| compound | space group | case | functional | calculated E_g (direct) [eV] | observed |
|---|---|---|---|---|---|
| ZnAs | Pbca | on the r2SCAN structure | G0W0 from r2SCAN | 1.34 | - |
| vacancy-ordered layered perovskite Bi2Br9Cs3 | - | - | r2SCAN0 | 4.14 | optical gap = 2.58 eV (layered vacancy-ordered triple perovskite, powder, 300 K, diffuse reflectance) |
| BaLa2O5Zn | I4/mcm, tetragonal | - | HSEsol | 4.87 | - |
| GaKSe4Sn | I222, orthorhombic | structure from r2SCAN with the rVV10 vdW correction | G0W0 from r2SCAN | 3.30 | GaKSe4Sn (γ, cubic, Pa-3): band gap = 2.1 eV |
| Ba3Ta2Se9 | P21/c | on the r2SCAN+rVV10 structure | G0W0 from r2SCAN | 2.30 | band gap = 1.6 eV (monoclinic Ba3TM2Se9 type, powder, 298 K, UV-vis diffuse reflectance) |
| Bi4Pb7Se13 | C2/m, monoclinic | - | r2SCAN0 | 1.83 | band gap = 0.23 eV (diffuse reflectance) |
| B3Ca5FO9 | Cm, monoclinic | structure from r2SCAN relaxation | LC-ωPBE | 11.60 | - |
| zinc blende BeSe | - | structure from r2SCAN relaxation | G0W0 from PBE | 5.76 | smallest direct gap = 5.5 eV (zincblende, direct gap at zone centre) |